{"compound": "HfPtSi", "space_group": "Pnma, no. 62", "system": "(001) in-plane biaxial strain of +1.5%", "method": "PET-OMat-S+D3(BJ) (machine-learned potential)", "volume [Å³/atom]": 16, "observed": "unstrained HfPtSi (Pnma): volume = 15.91 Å³/atom (diffraction)"}
{"compound": "LiAlS2", "space_group": "P3m1", "method": "PET-OMat-S (machine-learned potential)", "volume [Å³/atom]": 20}
{"compound": "NaHg2", "space_group": "P6/mmm", "method": "SevenNet-0 (machine-learned potential)", "remark": "doubtful: it relaxed to a cell whose proportions differ from the given one's by over 8%", "volume [Å³/atom]": 27, "observed": "volume = 23.58 Å³/atom (diffraction)"}
{"compound": "InGa₂Al₃P₆", "space_group": "Cm, no. 8", "method": "SevenNet-l3i5 (machine-learned potential)", "volume [Å³/atom]": 22}
{"compound": "CdCl₂ (cadmium chloride)", "space_group": "P3̄m1, no. 164", "method": "PBE+D3(BJ)", "volume [Å³/atom]": 25, "observed": "CdCl2 (R-3m): volume = 24.94 Å³/atom (diffraction)"}
{"compound": "PtTe2", "space_group": "P-3m1", "method": "r2SCAN+rVV10", "volume [Å³/atom]": 25, "observed": "volume = 24.43 Å³/atom (diffraction)"}
{"compound": "Pt₅PdGe₂Si", "space_group": "Amm2, no. 38", "system": "external pressure of 3 GPa", "method": "r2SCAN", "volume [Å³/atom]": 15}
{"compound": "CuCrTiSe₄", "space_group": "Ima2, no. 46", "method": "PBEsol", "volume [Å³/atom]": 20}
{"compound": "LaAlS3", "space_group": "I-4m2", "method": "PBE", "volume [Å³/atom]": 26}
{"compound": "TiMoAl₄", "space_group": "Amm2, no. 38", "method": "r2SCAN", "volume [Å³/atom]": 15}
{"compound": "Zn3SeTe2", "space_group": "I-4m2", "method": "LDA", "volume [Å³/atom]": 26}
{"compound": "ScAgC2", "space_group": "P4/nmm", "system": "at 2 GPa", "method": "LDA", "volume [Å³/atom]": 12}